First-principles data

With revTPSS, we obtain for C15 TiCo2 in Fd-3m, No. 227 an electronic DOS in a window of about ±0.2 eV centered on the Fermi energy of 1.341 states/eV per atom.

With PET-OMat-S (machine-learned potential), we obtain for Cr3RuAs4 in P2/m a Voigt–Reuss–Hill shear modulus of 48.69 GPa and a polycrystalline Young's modulus (Hill) of 127.0 GPa.

With vdW-DF-cx, we obtain for ordered Sr0.5Ba0.5TiO3 in Amm2, No. 38 a mean atomic volume of 12.4 A^3/atom.

With PBEsol, we obtain for tetragonal PbTiO3 in P4mm, No. 99 (remark: doubtful: it relaxed to a cell whose proportions differ from the given one's by over 8%) a mean atomic volume of 12.7 A^3/atom. In the lab, it shows a volume of 12.67 Å³/atom (158 K, diffraction).

With LAK, we obtain for Zr10AlGaSi6 in P-31m an electronic DOS in a window of about ±0.4 eV centered on the Fermi energy of 0.543 states/eV per atom.

With LDA, we obtain for Mn in Fm-3m, No. 225 (P = 8 GPa) (remark: doubtful) a calculated electronic band gap of 0.00 eV. Measurements on Mn (P4132) at ambient pressure find a band gap of 0 eV (a metal, no gap).

With PBEsol, we obtain for TiNbCN in P4/mmm, No. 123 (keeping the HfNbCN lattice) a lowest q = 0 optical phonon frequency ν_opt (minus sign if imaginary) of 197.3 cm⁻¹.

Calculations on Hf3TaSe7Te in P3m1, No. 156 (-1.5% strain applied along the [0001] axis) with PBE yield a calculated electronic band gap of 0.00 eV.

With vdW-DF, we obtain for NbWO5 in I4mm, No. 107 a mean atomic volume of 19.0 A^3/atom.

With CHGNet 0.3.0 (machine-learned potential), we obtain for Nd2NiO4 in Fmmm (at 5 GPa) a mean atomic volume of 12.8 A^3/atom. Experiment gives Nd2NiO4 (Cmce) at ambient pressure a volume of 13.04 Å³/atom (diffraction).

Calculations on CdHgSSe in Pmm2 with PBEsol yield a crystallographic density Dx of 6.576 g/cm^3, an avg. NN distance rNN of 2.563 Å, a unit cell dimension a of 4.230 Å, a b of 4.236 Å, a lattice constant c of 5.976 Å and an avg. NN distance at the Hg site (4 neighbors) of 2.606 Å.

Calculations on SnSiO4 in Pc with LDA yield a static k value of 7.5.

With r2SCAN, we obtain for ordered Sc0.5Al0.5N in P4/mmm, No. 123 a formation energy from the elements of -1.62 eV atom⁻¹.

With PBEsol, we obtain for a two-dimensional (2D) nanosheet of ordered HfSSe0.5Te0.5 (biaxial strain ε∥ = +1.2%) a conduction band minimum below the vacuum level of 4.89 eV.

Calculations on Sb2TaOsO8 in I-4 with PBE yield a unit cell dimension a of 5.267 Å, a lattice constant c of 11.24 Å, a crystallographic density Dx of 7.907 g/cm^3 and an avg. NN distance rNN of 1.969 Å.

With GW (G₀W₀@PBE), we obtain for cubic perovskite CsZnF3 a calculated electronic band gap of 6.89 eV.